First-principles data

rock-salt PbTe (space group Fm-3m), (001) surface, 9.7 Å film; HSE06@PBE; CBM depth below vacuum 3.53 eV [experiment: PbTe (Fm-3m): electron affinity = 4.6 eV]
NaBiO2(001) (space group C2/c, no. 15), 7.2 Å thick film; HSE06@PBE; CBM depth below vacuum 2.89 eV
NaCl-type SrTe(110), 4.7 Å thick film; GGA-PBEsol; CBM depth below vacuum 2.34 eV [experiment: SrTe (Fm-3m): electron affinity = 2.4 eV (temperature dependence of conductivity and thermionic emission)]
ordered Sn0.5Ge0.5Se0.5Te0.5 (space group Pmc21, no. 26), 2D sheet, 2-layer-thick film; GGA-PBE (remark: doubtful); CBM depth below vacuum 3.42 eV
CaCd2P2(11-20) (space group P-3m1, no. 164), 6.4 Å thick film; PBE+D3; CBM depth below vacuum 3.79 eV
beta-Sn3N4(0001), 6.9 Å thick film; LAK; CBM depth below vacuum 5.52 eV
Sc2Se2Te (space group R3m), sheet, 3 layers; rev-vdW-DF2 (remark: doubtful); CBM depth below vacuum 5.42 eV
In2TeS, sheet; GGA-PBE; CBM depth below vacuum 3.73 eV